Calculated properties

## SnAg2Cd in Fm-3m, at 12 GPa
DFT (PBEsol) results
density of states within about 0.2 eV of the Fermi level: 0.314 states/eV per atom

## Al2CS in R3m, +0.5% uniaxial strain along [1-100]
PET-OMAD-S (machine-learned potential) results
lowest optical phonon at the zone centre (negative if imaginary): 146.9 cm⁻¹

## C₂CoN₂S₂, 2D sheet, biaxial in-plane strain ε = +3%
DFT (PBE) results
largest spin moment on one atom: 0.779 μB

## Sr2HfRuO6 in P4/mmm, +3% biaxial strain in the (110) plane, other dimensions held
SevenNet-l3i5 (machine-learned potential) results
energy relative to the unstrained cell: 28.86 meV/atom
mean in-plane stress, positive in tension: 10.80 GPa

## Fe₂O₉Se₃ in P6₃/m, +3% [0001] uniaxial strain
HSEsol results
remark: not the ground state
largest spin moment on one atom: 4.220 μB

## NbS₄W, 2D sheet, biaxial in-plane strain ε = +1.6%
r2SCAN meta-GGA results
mean distance to the nearest neighbour: 2.433 Å
height between the outermost atoms: 3.084 Å
shortest distance from W to its first shell of neighbours: 2.420 Å
longest distance from W to its first shell of neighbours: 2.437 Å

## cubic perovskite BaRuO3 in Pm-3m, on the lattice of BaFeO3
RPBE results
remark: doubtful
magnetic moment: 0.35 μB/atom
experimental value: unstrained BaRuO3 (3C cubic perovskite, Pm-3m): saturation moment per atom 0.16 μB

## As₂MgSn in I4̄2d, using the MgGeAs₂ cell parameters
GLLB-SC results
calculated band gap: 2.01 eV

## GaIn₃Se₂Te₂ in P3m1, biaxially strained by +0.8% in the (0001) plane
PBE+D3(BJ) results
strain normal to the (0001) plane: -0.560 %

## W2SSe3 in Pmn21, -2.25% biaxial strain in the (001) plane
GFN1-xTB (tight binding) results
energy relative to the unstrained cell: 12.71 meV/atom
mean in-plane stress, positive in tension: -5.139 GPa

## Ba2STe in R-3m, +0.75% biaxial strain in the (0001) plane
r2SCAN meta-GGA results
calculated band gap: 2.00 eV

## ScIn2YN4 in P3m1, +1.5% biaxial strain in the (11-20) plane
HSE06 hybrid DFT results
calculated band gap: 1.74 eV

## BePbS₂ in P6̄m2
rVV10 results
volume: 25.2 Å³/atom

## S₃Se₅W₄ in P3m1, biaxially strained by -2% in the (0001) plane
PBE+D3(BJ) results
hole mass (harmonic mean over directions): 1.174 m_e
energy relative to the unstrained cell: 12.96 meV/atom
mean in-plane stress, positive in tension: -5.592 GPa

## SnTe₂ in Fd3̄m
LAK results
remark: doubtful: it includes the strain energy of another functional's geometry
formation energy: 0.09 eV/atom

## CuGa₂LiS₄ in Ama2
DFT (PBEsol) results
remark: doubtful
mean distance to the nearest neighbour: 2.246 Å

## Bi₂GeSb₂Te₇ in P3̄m1, biaxially strained by +1% in the (0001) plane
rev-vdW-DF2 results
volume: 33.0 Å³/atom

## SiGe in Pmna, +1.5% shear strain between [100] and [010]
DFT (PBE) results
mean distance to the nearest neighbour: 2.404 Å
shortest distance from Ge to its first shell of neighbours: 2.432 Å
longest distance from Ge to its first shell of neighbours: 2.484 Å

## Ca2PI in R-3m, -1.2% uniaxial strain along [11-20]
DFT (PBE) results
mean transverse strain: 0.288 %

## CdCl₄Zn, 2D sheet, biaxial in-plane strain ε = +2.4%
HSE06@PBE results
calculated smallest direct gap: 5.195 eV

## Pt2GeSi in Pmn21, +1.2% shear strain between [001] and [100]
PET-OMAD-S (machine-learned potential) results
energy relative to the unstrained cell: 0.572 meV/atom
shear stress: 1.025 GPa

## As₂Ca₂OSr₂ in Cmm2, biaxially strained by -2% in the (100) plane
r2SCAN meta-GGA results
volume: 24.5 Å³/atom

## TbNi9Ge2 in I41/amd
DFT (PBE) results
remark: 4f levels left out
calculated gap between filled and empty bands at the mesh's k-points, which can be wider than the band gap (0 if under 0.1 eV): 0.00 eV

## CoOPdS in R3m, -1.2% [0001] uniaxial strain
PET-OMat-S (machine-learned potential) results
volume: 13.2 Å³/atom